First-principles data

PBEsol run on KTaO3 [Pm-3m] finished: volume = 13 Å³ per atom [experiment: volume = 12.69 Å³/atom (298 K, diffraction)]
PBEsol run on CoFe [P4/mmm] finished: volume = 11 Å³ per atom [experiment: CoFe (Pm-3m): volume = 11.66 Å³/atom (diffraction)]
PBEsol run on rock-salt AgCl finished: volume = 20 Å³ per atom [experiment: volume = 21.33 Å³/atom (diffraction)]
PBE run on tetragonal LaOCl [P4/nmm, no. 129], biaxial ε∥ = +1.5%, (001) plane finished: volume = 20 Å³ per atom [experiment: unstrained LaOCl (P4/nmm): volume = 19.46 Å³/atom (diffraction)]
PBEsol run on orthorhombic ordered AuCl0.5Br0.5 [Amm2, no. 38] finished: volume = 21 Å³ per atom
PET-OMat-S (machine-learned potential) run on trigonal SnGe2Te3 [P-3m1, no. 164], uniaxial strain ε = +3% along [11-20] finished: volume = 29 Å³ per atom
MACE-MPA-0 (machine-learned potential) run on orthorhombic PdNiGe2 [Pmn2_1, no. 31], biaxial ε∥ = -1.6%, (010) plane finished: volume = 15 Å³ per atom
PET-OMat-S (machine-learned potential) run on K2PtBr4 [P4/mmm], +2.4% biaxial strain in the (001) plane finished: volume = 38 Å³ per atom
rev-vdW-DF2 run on trigonal Ca3SnI8 [P3m1, no. 156], biaxial ε∥ = -1%, (0001) plane finished: volume = 40 Å³ per atom
PBEsol run on tetragonal Sr3TiMoO7 [I4mm, no. 107] finished: volume = 13 Å³ per atom
rSCAN run on monoclinic ordered Al0.5Sc0.25In0.25N [P2/m, no. 10] finished: volume = 10 Å³ per atom
CHGNet 0.3.0 (machine-learned potential) run on rhombohedral Ga2NSb [R3m, no. 160] (remark: doubtful: it relaxed to a cell whose proportions differ from the given one's by over 8%) finished: volume = 19 Å³ per atom
PBE run on orthorhombic Co2PtPd [Cmmm, no. 65], uniaxial strain ε = -2% along [001] finished: volume = 13 Å³ per atom
LDA run on PbZnF4 [Cmmm] finished: volume = 15 Å³ per atom
PBE run on rhombohedral ordered Na0.5Li0.5NbO3 [R32, no. 155] finished: volume = 12 Å³ per atom
r2SCAN run on B2 NiAl [Pm-3m] finished: volume = 12 Å³ per atom [experiment: volume = 11.96 Å³/atom (diffraction)]